We ran r2SCAN+rVV10 on the (110) surface plane of Lu$_{2}$Si$_{2}$O$_{7}$ (lutetium disilicate) (C2/m) and found that its E$_{vac}$ − E$_{VBM}$ is 6.82 eV.

When Y$_{10}$O$_{9}$(O$_{2}$)$_{6}$ (P1) is calculated with DFT-HSE06, the theoretical electronic band gap is 5.53 eV.

When CsOH (caesium hydroxide) (Cmc2$_{1}$) is calculated with DFT-r2SCAN, the bulk modulus is 22 GPa.

We ran r2SCAN+rVV10 on TlPbCl$_{3}$ (thallium lead trichloride) (Pnma) and found that its V/N is 30.6 Å³ per atom.

When LaRh$_{2}$P$_{2}$ (I4/mmm) is calculated with DFT-r2SCAN, the E$_{form}$ is -1.16 eV per atom.

We ran DFT-r2SCAN on Sn$_{16}$HTe$_{16}$ (I4mm) (treated as non-magnetic) and found that its E$_{form}$ is -0.22 eV per atom.

When WRu$_{2}$Ir (Pmm2) is calculated with DFT-r2SCAN, the total magnetic moment per atom is 0.00 Bohr magnetons per atom.

We ran DFT-r2SCAN on Ti$_{4}$N$_{5}$ (P$\bar{4}$m2) and found that its V/N is 10.9 Å³ per atom.

When the (0001) surface of Sc4O4(OH)2Se (R-3m) is calculated with HSE06, as a correction to r2SCAN+rVV10, the ionisation energy (IE) of the most stable crystal face calculated with HSE06 is 1.71 eV and the E$_{vac}$ − E$_{C}$ (HSE06) is -0.40 eV.

When a La$_{2}$IrTa$_{3}$O$_{12}$(130) slab (P2$_{1}$) is calculated with DFT-r2SCAN (remark: may be polar), the surface formation energy is 1.33 J/m^2.

We ran DFT-r2SCAN on the (131) surface of Ni5Ge3 (C2/c) (no spin) and found that its workfunction is 4.89 eV.

We ran DFT-r2SCAN on the (11-20) surface of VS (P63/mmc) and found that its surface formation energy is 1.31 J/m^2.

When Mg2Ti3N2 (P63/mmc) is calculated with DFT-r2SCAN, the crystal density is 3.72 g/cm³, the decomposition energy ΔE$_{d}$ (compound minus competing phases) is 99 meV/atom, the cohesive energy E$_{c}$ is 4.96 eV per atom and the density of states at the Fermi level is 0.48 per eV per atom.

We ran DFT-HSE06 on TmAlO3 (Pnma) (remark: 4f levels left out) and found that its theoretical minimum vertical gap between the valence and conduction bands is 7.92 eV.

We ran DFT-HSE06 on Ag$_{7}$ZnMnIn$_{7}$Te$_{12}$Se$_{4}$ (P1) and found that its theoretical electronic band gap is 1.07 eV.

When Ag15InAl16Te8S24 (P1) is calculated with r2SCANh, the theoretical electronic band gap is 1.91 eV.

We ran DFT-r2SCAN on the (20-1) surface of MnTi7O16 (P21/m) (on: cation) and found that its E$_{ads}$(H$_{2}$O) on a metal or metalloid ion is -0.98 eV, its E$_{ads}$(NH$_{3}$) on a metal or metalloid ion is -1.48 eV and its H$_{2}$O adsorption energy minus NH$_{3}$ adsorption energy on a metal/metalloid cation is 0.50 eV.

We ran the study of adsorption in HSE06+D4 (starting from r2SCAN+rVV10's structures) on an Ag$_{2}$TeCl$_{6}$(0001) slab (R$\bar{3}$) and found that its ΔE$_{ads}$(CO) at the HSE06-D4 level is -0.21 eV.

When a Ca$_{10}$As$_{2}$S$_{7}$(10$\bar{1}$) slab (P2$_{1}$/c) is calculated with DFT-r2SCAN, the E$_{vac}$ − E$_{VBM}$ is 3.77 eV.

When Cu$_{2}$Al$_{2}$TeS$_{3}$ (C2) is calculated with DFT-r2SCAN (remark: no self-trapped carrier was found), the self-trapping energy E$_{ST}$ of a hole is 0.00 eV.

When Hg$_{2}$InNbO$_{6}$ (R$\bar{3}$) is calculated with DFT-r2SCAN, the total magnetic moment per atom is 0.00 Bohr magnetons per atom.

We ran r2SCAN+rVV10 on NaInSn2Se2S4 (C2/m) and found that its V/N is 25.1 Å³ per atom.

When PrIF$_{2}$ (R$\bar{3}$m) is calculated with r2SCAN+rVV10, the G-modulus is 21 GPa and the Young modulus is 53 GPa.

When a Ba$_{31}$CaTi$_{7}$SiN$_{32}$(100) slab (P1) is calculated with DFT-r2SCAN (remark: may be polar), the surface formation energy is 0.62 J/m^2.

We ran TASK on ordered OsGa$_{0.5}$Al$_{1.5}$ (C2) and found that its theoretical offset of the lowest direct gap above the band gap from the TASK meta-GGA is 0.45 eV.

We ran DFT-r2SCAN on SiB3 (Imma) and found that its theoretical electronic band gap is 1.55 eV. Measurements on it find a band gap of 2.0 eV (diffuse reflectance).

When Lu$_{2}$Mn$_{2}$O$_{7}$ (Fd$\bar{3}$m) is calculated with r2SCAN+U, the bulk modulus is 216 GPa.

When Mg4HfTi3N8 (P2/m) is calculated with r2SCAN+rVV10, the total magnetic moment per atom is 0.00 Bohr magnetons per atom.

When a neutral Mn vacancy in LuMnSi$_{2}$ (C2/m) (Mn-rich) is calculated with DFT-r2SCAN, the formation energy is 1.24 eV.

When Ca$_{3}$MgSe$_{4}$ (Cmmm) is calculated with r2SCAN+rVV10, the bulk modulus is 57 GPa.

When Tl$_{3}$ScIn$_{2}$Se$_{6}$ (P$\bar{3}$m1) is calculated with r2SCAN+rVV10, the V/N is 26.3 Å³ per atom.

We ran optB86b-vdW on PbBi2O4 (Pcc2) and found that its V/N is 18.2 Å³ per atom.